DFT results

Crystal	Symmetry	Case	Method	Remark	Result	experiment
Ga2In2ZnAs4Te	Cm	-	G0W0 from r²SCAN, with spin-orbit coupling where it matters, averaged at 300 K, over all directions	-	average electron effective mass me* from G0W0 0.06 mₑ	-
Zn2SiSe4	I-4	-	r²SCAN+rVV10	-	total magnetic moment per atom 0.00 Bohr magnetons per atom	-
LaInS2	R-3m	-	r²SCAN+rVV10	-	total magnetic moment per atom 0.00 Bohr magnetons per atom	-
GaCo3Fe8	P4/mmm	(113) surface	r2SCAN meta-GGA	-	vacuum work function 4.87 eV	-
thiospinel Co2ZnS4	-	(331) surface, nonmagnetic calculation	r2SCAN meta-GGA	-	surface energy per unit area 1.19 J/m²	-
zinc oxide	F-43m	temperature: 300	r2SCAN meta-GGA	-	κL,c(300 K) from DFT (r2SCAN) + phonon BTE 53.00 W/m·K	ZnO (P63mc): thermal conductivity = 54 W/(m K) (single crystal, along c, 300 K)
Li8Mg4Hg3ZnP8	P-4	-	r2SCAN meta-GGA	-	r2SCAN high-frequency relative permittivity 8.76	-
ThPb3K2F12	P-6	-	r2SCAN meta-GGA	-	modulus of elasticity in shear 22 GPa; tensile modulus 58 GPa	-
kyanite (Al2SiO5)	-	temperature: 300	Boltzmann equation in r²SCAN	-	directionally averaged lattice thermal conductivity κL at room temperature from the r2SCAN phonon BTE 23.33 W/m·K; smallest principal value of the lattice thermal conductivity tensor at room temperature calculated with the r²SCAN functional 21.2 W/m·K; max/min LTC anisotropy at room temperature (DFT-r2SCAN + BTE) 1.26; mean phonon Γ/ω at room temperature (r2SCAN BTE) 0.76 %; coherence fraction κC/(κP + κC) at room temperature from r2SCAN BTE calculations 3.60 %	thermal conductivity = 14.16 W/(m K) (kyanite, 293 K)
Ti4ThHgAg2O12	Immm	-	r²SCANh	-	clamped-ion dielectric permittivity ε(∞) 6.52; lowest optical phonon frequency at Γ -119 1/cm; max. Gamma-point phonon frequency (incl. LO/TO splitting) 792 1/cm	-
ZrNb5	P-3m1	compare: elements	GGA-PBEsol	-	PBEsol equilibrium volume 18.17 Å^3/atom; PBEsol formation energy 0.051 eV atom⁻¹	-
HfTaZnGa4Ge	Pmm2	spin-orbit: if heavy	Ziman's formula (on r²SCAN's electron-phonon coupling, with PBEsol's spin-orbit correction)	-	d ln ρe-ph/dT at room temperature (r2SCAN, SOC-corrected where applicable) 0.362 % per K	-
Os4Zr3Sc	Im-3m	(321) surface	GGA-PBEsol	-	surface energy per unit area 2.80 J/m²	-
PdMgAs	F-43m	(100) surface	GGA-PBEsol	-	vacuum work function 4.32 eV	-
MoPrO3	Pnma	-	r²SCAN+U	4f moments left out	total magnetic moment per atom 0.00 Bohr magnetons per atom	-
In5Tl6AuCs8	C2/c	-	r²SCAN+rVV10	-	modulus of elasticity in shear 8 GPa; tensile modulus 19 GPa	-
zinc-blende ZnTe	-	-	r²SCAN+rVV10	-	crystallographic density Dx 5.70 g/cm3; atomization energy per atom 2.63 eV atom⁻¹	density = 5.72 g/cm³ (zincblende, 300 K), cohesive energy = 109 kcal/mol (ZnS type, atomization enthalpy at 298 K, thermochemical cycle)
PdHgBa2O4	P4/mmm	-	r²SCAN+rVV10	-	crystallographic density Dx 7.02 g/cm3; atomization energy per atom 4.39 eV atom⁻¹; Fermi-level density of states 0.258 per eV per atom	-
AuCdCuSiTe4	I-4	temperature: 300	Boltzmann equation in PBEsol	without scattering by electrons	isotropic average of κph at room temperature from the Peierls-Boltzmann equation at the PBEsol level 1.23 W/m·K; lattice thermal conductivity along the least conductive direction at room temperature (BTE, PBEsol) 1.22 W/m·K; PBEsol-BTE phonon thermal conductivity anisotropy factor (maximum/minimum) at room temperature 1.02	-
CuRbO	I4/mmm	temperature: 300	HSE06 hybrid DFT	-	highest principal lattice thermal conductivity at room temperature from the Peierls–Boltzmann equation with the HSE06 hybrid functional 1.48 W/m·K; mean lattice contribution to the thermal conductivity at room temperature with all elements monoisotopic (Boltzmann equation, HSE06) 1.46 W/m·K; relative contribution of four-phonon processes to the scattering of heat-carrying modes at room temperature, from the Boltzmann transport equation with HSE06 13.4 %; thermal-conductivity-weighted median phonon mean free path at room temperature from HSE06 BTE calculations 13.3 nm; lattice thermal conductivity along the a axis at room temperature from the Boltzmann transport equation with HSE06 1.45 W/m·K; bb component of the lattice thermal conductivity tensor at room temperature (BTE with HSE06 force constants) 1.45 W/m·K	-
Po2Te3	C2/m	-	r²SCAN+rVV10	-	cell volume per atom 34.0 Å^3/atom	-
Os3RuTi4	R-3m	-	r2SCAN meta-GGA	-	bulk modulus 254 GPa	-
ordered In0.5Ga2.5S4	Cc	temperature: 300	r²SCAN+rVV10	-	κL,c(300 K) from DFT (r2SCAN) + phonon BTE 0.72 W/m·K	-
BeGeN2	P41212	-	HSE06 hybrid DFT	-	calculated minimum direct band gap 5.00 eV	BeGeN2 (Pmc21): band gap = 4.9 eV (powder, diffuse reflectance)
SnPbPoTe	R3m	temperature: 300, bands: hse06, doping: 20	Boltzmann transport at a constant relaxation time (r²SCAN's bands fitted to HSE06's, with spin-orbit coupling)	-	constant-relaxation-time thermoelectric power for 10²⁰ electrons/cm³ at room temperature -47 uV/K; inertial (conductivity) effective mass at room temperature with 10²⁰ electrons/cm³ 0.13 mₑ; n-type Fermi surface complexity factor Nv*K* at 10²⁰ cm⁻³ and 300 K 4.4; p-type Seebeck coefficient S (CRTA, p = 10²⁰ cm⁻³, T = 300 K) 83 uV/K; conductivity effective mass at a hole concentration of 10²⁰ cm⁻³ and 300 K 0.14 mₑ; Nv*K* for holes (p = 10²⁰ cm⁻³, T = 300 K) 10.2	-
rock-salt thallium bromide	Fm-3m	-	r2SCAN meta-GGA	-	bulk modulus 19 GPa	TlBr (Pm-3m): bulk modulus = 21.6 GPa
CuPdCl4	Pbam	-	r²SCAN+rVV10	-	modulus of elasticity in shear 9 GPa; tensile modulus 25 GPa	-
indium nitride	F-43m	temperature: 300, grain: 20	Boltzmann equation in PET-MAD, on a structure that the potential relaxed and DFT didn't	-	relative coherence contribution to the lattice thermal conductivity at room temperature (BTE, machine-learned potential) 1.00 %; relative weight of the four-phonon channel in the scattering of phonons that carry heat, from MLIP-based Boltzmann transport at room temperature 9.0 %; phonon mean free path at 50% cumulative lattice thermal conductivity at room temperature (BTE, machine-learning potential) 237.3 nm; 300 K lattice thermal conductivity (LTC) along a from the Peierls–Boltzmann equation using a machine-learned potential 112.54 W/m·K; κL along b at room temperature (BTE, MLIP) 112.54 W/m·K; c-axis lattice thermal conductivity at room temperature from the Boltzmann transport equation with a machine-learned potential 112.54 W/m·K	InN (P63mc): thermal conductivity = 1.2 W/(cm K), or 120 W/(m K); InN (wurtzite, P63mc): thermal conductivity = 1 W/(cm K) (300 K)
gallium(II) sulfide	P-3m1	-	r2SCAN meta-GGA	-	crystallographic density Dx 3.72 g/cm3; energy relative to competing phases 7 meV per atom; atomization energy per atom 3.67 eV atom⁻¹	GaS (hexagonal (lamellar), P63/mmc): density = 3.86 g/cm³
GaSc2Si	P2_1/m	-	r2SCAN meta-GGA	-	total magnetic moment per atom 0.00 Bohr magnetons per atom	-
TiZr2B6	P6/mmm	-	GGA-PBEsol	-	phonon contribution to the resistivity at room temperature along the best-conducting axis 5.30 micro-ohm cm; electrical resistivity anisotropy ratio (max/min) 1.48; phonon-limited electrical resistivity at 77 K from the Ziman formula 0.24 micro-ohm cm; phonon-limited temperature coefficient of resistivity α (300 K) 0.534 % per K; electron momentum relaxation time at room temperature (Drude model) 51.0 fs; Drude plasma frequency ωp from PBEsol 4.02 eV	-
Th8Al12La6CaNaSi12O20	R-3m	(0001) surface	r2SCAN meta-GGA	-	vacuum work function 2.02 eV	-